Calculated properties

Within EAM (force field), Co3NiPd2Pt2 (I-4m2) ((100) in-plane biaxial strain of +1.5%) is found to have an atomic volume of 13.0 A^3/atom.
Within DFT (PBEsol), As2Ni8P (C2/m) ((001) in-plane biaxial strain of +0.8%) is found to have an atomic volume of 11.3 A^3/atom.
HfNbS6Sn (P-31c) was studied in rev-vdW-DF2, where its atomic volume equals 21.9 A^3/atom.
Within DFT (PBEsol), Na2NiO4Pb (P2/m) is found to have an atomic volume of 11.9 A^3/atom.
Ba3Bi4In2 (C2/m) (+1% axial strain in the [001] direction) was studied in DFT (PBEsol), where its atomic volume equals 37.3 A^3/atom.
Within hybrid DFT (HSE06), MoP2 (C2/m) (-1.2% axial strain in the [001] direction) is found to have an atomic volume of 14.2 A^3/atom.
IrGa4Al (I4/mcm) (-1.2% biaxial strain in the (001) plane) was studied in N12, where its atomic volume equals 15.8 A^3/atom.
Within PET-MAD-S 1.6 (machine-learned potential), Mo4Ti3 (I4/mmm) ((001) in-plane biaxial strain of -1.6%) is found to have an atomic volume of 15.9 A^3/atom.
Within DFT (PBEsol), VIn4 (Im-3m) is found to have an atomic volume of 24.4 A^3/atom.
Co4La3LuSn2 (Amm2) was studied in PET-OMat-S (machine-learned potential), where its atomic volume equals 21.6 A^3/atom.
CuPd (R-3m) (external pressure of 9 GPa) was studied in MEAM (force field), where its atomic volume equals 12.4 A^3/atom. In experiments on CuPd (Pm-3m) at ambient pressure, the volume is 13.34 Å³/atom (diffraction).
Within DFT (r2SCAN), Ba2Bi2O7 (C2/m) is found to have an atomic volume of 21.7 A^3/atom.
Within HSE06+D3, C8H9NOS (P-1) (at 1.5 GPa) is found to have an atomic volume of 9.0 A^3/atom. Measurements on C8H9NOS (P-1) at ambient pressure find a volume of 10.35 Å³/atom (223 K, diffraction).
C5H4N2O3S2 (P-1) (external pressure of 1 GPa) was studied in r²SCAN+rVV10, where its atomic volume equals 10.2 A^3/atom. Experimentally, C5H4N2O3S2 (P-1) at ambient pressure has a volume of 11.38 Å³/atom (293 K, diffraction).
Within revPBE0, Al5GaInP7 (R3m) ((0001) in-plane biaxial strain of +2%) is found to have an atomic volume of 22.1 A^3/atom.
Br3Cs2I2Tl3 (C2/m) was studied in hybrid DFT (HSE06), where its atomic volume equals 46.5 A^3/atom.
Ru2AgCu5 (P3m1) (+1.5% uniaxial strain along [0001]) was studied in DFT (PBEsol), where its atomic volume equals 12.8 A^3/atom.
C8Hf2Nb3Ta3 (P2/m) was studied in DFT (PBEsol), where its atomic volume equals 11.2 A^3/atom.
C6H2B2Cl2O4 (P-1) was studied in HSE06+D3(BJ), where its atomic volume equals 13.3 A^3/atom. Measurements on it find a volume of 13.04 Å³/atom (100 K, diffraction).
1T-Te2Ti ((11-20) in-plane biaxial strain of -2%) was studied in optB88-vdW, where its atomic volume equals 27.6 A^3/atom. In experiments on unstrained Te2Ti (P-3m1), the volume is 26.76 Å³/atom (diffraction).
Heusler Co2FeGa was studied in HISS (remark: doubtful), where its atomic volume equals 12.5 A^3/atom. Measurements on it find a volume of 11.80 Å³/atom (diffraction).
Hf2CuAs4 (P-4m2) was studied in DFT (r2SCAN), where its atomic volume equals 18.2 A^3/atom.
Within rVV10, ReS2SeSnTe (Cm) is found to have an atomic volume of 24.9 A^3/atom.
Within DFT (PBEsol), GePrTi (P4/nmm) ((100) in-plane biaxial strain of +1.6%) is found to have an atomic volume of 21.2 A^3/atom. When unstrained GePrTi (P4/nmm) is measured, the volume is 22.24 Å³/atom (diffraction).